Ca2AuGa in Fm-3m, no. 225 / PBEsol+D3 (remark: without LO-TO splitting) / highest zone-center phonon 205 cm-1
ZrAgGa2 in P4/mmm, no. 123, at 6 GPa / HSE (remark: without LO-TO splitting) / highest zone-center phonon 241 cm-1
Cs2Cu2Cl2IBr in Amm2, no. 38 / HSE (remark: without LO-TO splitting) / highest zone-center phonon 229 cm-1
Ti4VPd3 in P4/mmm, no. 123 / GGA-PBEsol (remark: without LO-TO splitting) / highest zone-center phonon 332 cm-1
BaAg2TiF8 in P2/m, no. 10 / GGA-PBEsol (remark: without LO-TO splitting) / highest zone-center phonon 576 cm-1
CaPdAl6 in P4/mmm, no. 123, (001) plane strained biaxially by -1.6% / SG4 (remark: without LO-TO splitting) / highest zone-center phonon 404 cm-1
zinc-blende BP in F-43m, -1% uniaxial strain along [110] / r²SCAN (remark: without LO-TO splitting) / highest zone-center phonon 831 cm-1 [experiment: unstrained BP (zinc blende, F-43m): highest zone-centre phonon = 794 cm⁻¹ (300 K, Raman scattering)]
GeSi5 in C2/m / GGA-PBEsol (remark: without LO-TO splitting) / highest zone-center phonon 498 cm-1
Mg2CdZn2Te5 in R3m, no. 160 / PET-MAD-S 1.6 (machine-learned potential) (remark: without LO-TO splitting) / highest zone-center phonon 294 cm-1
MgGeN2 in I-42d / vdW-DF (remark: without LO-TO splitting) / highest zone-center phonon 655 cm-1
Cu3Al in I4/mmm / r²SCAN (remark: without LO-TO splitting) / highest zone-center phonon 296 cm-1
In2Al3N5 in R-3m, no. 166, uniaxially strained by -1% along [11-20] / r²SCAN (remark: without LO-TO splitting) / highest zone-center phonon 753 cm-1
cubic diamond (C) / r2SCAN+D4 (remark: without LO-TO splitting) / highest zone-center phonon 1330 cm-1 [experiment: highest zone-centre phonon = 1332 cm⁻¹ (diamond, single crystal, Raman)]
SrAg2Ga in R-3m, no. 166, under uniaxial strain of +1.6% in the [1-100] direction, other dimensions fixed / r²SCAN (remark: without LO-TO splitting) / highest zone-center phonon 163 cm-1
CaAg3Si2 in Cmmm, no. 65 / GGA-PBEsol (remark: without LO-TO splitting) / highest zone-center phonon 312 cm-1
CaSb2S3O in Cm / SevenNet-l3i5 (machine-learned potential) (remark: without LO-TO splitting) / highest zone-center phonon 543 cm-1
In4AlSb5 in R3m / MACE-MPA-0 (machine-learned potential) (remark: without LO-TO splitting) / highest zone-center phonon 283 cm-1
Ba4Hf3O10 in I4/mmm, at 8 GPa / r²SCAN (remark: without LO-TO splitting) / highest zone-center phonon 761 cm-1
TiNbV4 in F-43m, on the lattice of TiNbCr4 / HSE (remark: without LO-TO splitting) / highest zone-center phonon 385 cm-1
KLiSnS2 in C2/m, at 3 GPa / PET-MAD-S 1.6+D3(BJ) (machine-learned potential) (remark: without LO-TO splitting) / highest zone-center phonon 501 cm-1
La2SrSnO6 in R-3 / GGA-PBEsol (remark: without LO-TO splitting) / highest zone-center phonon 604 cm-1
Ag2ZnSnTe4 in I-4, no. 82, (001) plane strained biaxially by +0.75% / SOGGA (remark: without LO-TO splitting) / highest zone-center phonon 180 cm-1
AgAl2S3I in Cm, no. 8, cell parameters taken from AgGa2S3I / r²SCAN (remark: without LO-TO splitting) / highest zone-center phonon 462 cm-1
HfZr4 in Immm, -1% biaxial strain in the (010) plane / PET-MAD-S 1.6 (machine-learned potential) (remark: without LO-TO splitting) / highest zone-center phonon 181 cm-1